DFT results

PET-OMAD-S (machine-learned potential) predicts that In₄N₂AsSb (space group Pmm2, no. 25) has a bulk modulus B_0 of 75 GPa.
DFT (PBEsol) predicts that hcp Ir has an elastic stiffness c33 of 661.9 GPa, an elastic stiffness c44 of 107.6 GPa, a highest zone-center phonon frequency of the computed cell of 205.8 1/cm, a Poisson's ratio (Voigt–Reuss–Hill average) of 0.319, a v_L (polycrystal) of 5.163 km/s and an aggregate shear-wave velocity V_S of 2.664 km/s. As measured, Ir (Fm-3m) has a Poisson's ratio of 0.26, a longitudinal speed of sound of 5.444 km/s (298 K, quasi-isotropic) and a transverse speed of sound of 3.145 km/s (298 K, quasi-isotropic).
DFT (r2SCAN) gives Pb₂ZnMgAs₄ (space group I4̄, no. 82) a cell volume per atom of 27.9 Å3/atom.
hybrid DFT (HSE06) predicts that Al₂AgNiRu (space group I4mm, no. 107) (+1.5% (001) biaxial strain) has a theoretical bandgap of 0.00 eV.
hybrid DFT (HSE06) predicts that SnAlTa (space group Imma, no. 74) has a D(E) averaged from about 0.4 eV below to about 0.4 eV above E_F of 0.371 states/eV per atom, a polycrystalline shear modulus in the Voigt-Reuss-Hill approximation of 52.86 GPa, a VRH-averaged elastic modulus E of 135.0 GPa, a highest zone-center phonon frequency of the computed cell of 321.7 1/cm, a Poisson's ratio (Voigt–Reuss–Hill average) of 0.277 and a v_L (polycrystal) of 4.616 km/s.
DFT (r2SCAN) gives ZnPtMg (space group Amm2, no. 38) an electron-phonon resistivity at 300 K of 8.6 μΩ·cm.
DFT (PBEsol) gives MgCd₃SeTe₃ (space group R3m, no. 160) a lowest Γ-point phonon frequency excluding acoustic modes (imaginary reported as negative) of 24.20 1/cm.
DFT (PBEsol) predicts that Zn₄CdO₅ (space group C2/m, no. 12) (remark: doubtful) has a static dielectric constant κ of 43.8.
SevenNet-0 (machine-learned potential) predicts that Ca2LiO2Br (space group R-3m) (remark: without LO-TO splitting) has a top zone-centre optical mode of 755 1/cm.
r2SCAN+D3(BJ) predicts that La4AsPI4 (space group C2/m) (remark: without LO-TO splitting) has a top zone-centre optical mode of 259 1/cm.
DFT (PBEsol) predicts that Ni₂AuPtSi₂ (space group P3m1, no. 156) has an elastic stiffness c33 of 177.5 GPa, an elastic stiffness c44 of 27.42 GPa, a direction-averaged Drude plasma frequency of 5.471 eV, an ω_p (basal plane) of 5.970 eV, a Drude ħω_p (c-axis component) of 4.300 eV and a ρ × λ (directional average) of 11.62 10⁻¹⁶ Ω m².
DFT (PBEsol) gives SnCa₄GeP₄ (space group Cm, no. 8) a highest zone-center phonon frequency of the computed cell of 315.3 1/cm.
hybrid DFT (HSE06) predicts that CuPS3 (space group P42/mnm) (at 4 GPa) has a theoretical E_g^dir of 2.368 eV. In experiments on CuPS3 (P42/mnm) at ambient pressure, the band gap is 2.2 eV (298 K, UV-vis diffuse reflectance).
DFT (r2SCAN) predicts that Al₃PdSr₃Ge₂ (space group P6̄2m, no. 189) (at the lattice parameters of Ca₃PdAl₃Ge₂) has a ρ_ab (phonon-limited, 300 K) of 34.78 μΩ·cm, a ρ_c (phonon-limited, 300 K) of 106.5 μΩ·cm, a dimensionless electron–phonon coupling λ_el-ph of 0.344 and a mean free path l_e of conduction electrons at room temperature of 7.646 nm.
DFT (r2SCAN) predicts that SnHgCuAuS₄ (space group I4̄, no. 82) has a heat of formation of -0.28 eV per atom.
DFT (PBEsol) gives CuPb₂O₄ (space group I4/mmm, no. 139) a D(E) averaged from about 0.2 eV below to about 0.2 eV above E_F of 0.403 states/eV per atom, a polycrystalline shear modulus in the Voigt-Reuss-Hill approximation of 49.64 GPa, a VRH-averaged elastic modulus E of 132.6 GPa, an elastic stiffness c11 of 209.4 GPa, an elastic stiffness c12 of 88.68 GPa and an elastic stiffness c13 of 96.18 GPa.